| Formula | Symmetry | System | Theory | Remark | Result | measured |
|---|---|---|---|---|---|---|
| Ag2TaNbO6 | R3 | - | RS-DDH | - | calculated min. direct gap 3.584 eV | - |
| Ga3Al3N5P | Pmm2 | - | SevenNet-0 (machine-learned potential) | - | bulk modulus B 154 GPa | - |
| Hg6Se5Te | P-3m1 | - | HSE06 hybrid DFT | doubtful | DOS within ~0.4 eV of EF 0.309 states/eV per atom | - |
| strontium metaborate (SrB2O4) | Cccm | using the CaB2O4 cell parameters | HSE06+BSE | - | binding energy E_bind of the lowest momentum-direct exciton 0.837 eV; excitation energy of the lowest-lying bright excitonic state 6.815 eV; onset energy of strong light absorption (abs. coeff. 10/μm) 6.727 eV; R(589 nm) 7.611 %; index of refraction n for 589 nm light 1.762 | unstrained SrB2O4 (Pbcn): refractive index = 1.66 (powder, at 589 nm, greatest principal value, grain immersion) |
| Fe2WCSn | P4/mmm | +1% (001) biaxial strain | PET-OMat-S (machine-learned potential) | - | ΔE vs. the undeformed cell 3.006 meV per atom; avg. in-plane stress (+ = tension) 3.588 GPa | - |
| β-iron disilicide | - | - | GLLB-SC | - | conduction-band effective mass 3.93 mₑ | - |
| Sr2CaBi2 | Cmc2_1 | - | B3LYP | - | calculated band gap 1.27 eV | - |
| GePb5C5Sn | Pmm2 | - | SevenNet-l3i5 (machine-learned potential) | - | arithmetic mean of the Voigt and Reuss shear moduli 15.58 GPa; VRH Young's modulus 43.32 GPa; ν_VRH 0.390; speed of sound (longitudinal, polycrystalline) 3.150 km/s; aggregate shear-wave velocity VS 1.337 km/s; Debye temperature from elastic constants 164.6 K | - |